Formula; Space group; Case; observed; Method; Energy of formation [eV per atom]
orthorhombic SrZnS₂; Pca2₁; -; -; DFT-r2SCAN; -1.68
cubic ZrTaOs₂; Pm-3m; -; -; DFT-r2SCAN; -0.43
orthorhombic TiMn₃Ir₄; Cmmm; -; -; SCAN; -0.66
CoPd4Zn3; I4/mmm; -; -; DFT-r2SCAN; -0.44
rhombohedral BiNbReO₆; R3; -; -; r2SCANh; -1.91
hexagonal Fe₈Ni; P6₃/mmc; -; -; DFT-r2SCAN; 0.05
monoclinic SrCaSc₂O₅; P2₁/c; -; -; DFT-r2SCAN; -3.52
Tm2GeTe4; Fd-3m; -; -; r2SCAN+rVV10; -1.09
orthorhombic PdO₂ (palladium(IV) oxide); Pbcn; without spin polarization; -; DFT-r2SCAN; -0.43
Rb3BaNi2Ir2O12; R3m; -; -; DFT-r2SCAN; -1.33
monoclinic Ti₃RuGa₂Ge₃; P2₁; -; -; DFT-r2SCAN; -0.40
CaSc5Mn3; P2/m; -; -; DFT-r2SCAN; 0.09
monoclinic CaLa₂PtO₆; P2₁/m; without spin polarization; -; DFT-r2SCAN; -2.73
trigonal RbCuFe₂Se₄; P3₁; -; -; HSEsol; -0.60
monoclinic CoF₃ (cobaltic fluoride); C2/c; -; CoF3 (R-3c): formation enthalpy -193.8 kcal/mol (298 K); r2SCAN+U; -2.12
monoclinic MoS₄ (molybdenum tetrasulfide); Pm; -; -; r2SCAN+rVV10; -0.57
cubic terbium(III) hydride; -; -; -; DFT-r2SCAN; -0.65
BeMnO2; P3121; -; -; r2SCAN+U; -2.40
LaWN2; P4/mmm; -; -; DFT-r2SCAN; -1.18
monoclinic ZrTiO₄ (zirconium titanate); C2/m; -; ZrTiO4 (alloy, Pbcn): formation enthalpy -2024 kJ/mol, or -3.496 eV/atom (298.15 K, oxide-melt solution calorimetry); DFT-r2SCAN; -3.49
tetragonal Mo₄Ir₅Ge; P4/mmm; -; -; DFT-r2SCAN; 0.01
orthorhombic GaTiSbO₆; Imm2; -; -; r2SCAN+rVV10; -2.38
PtWSe4; P312; -; -; r2SCAN+rVV10; -0.52
triclinic NiTeSe₅; P1; -; -; r2SCAN+rVV10; -0.07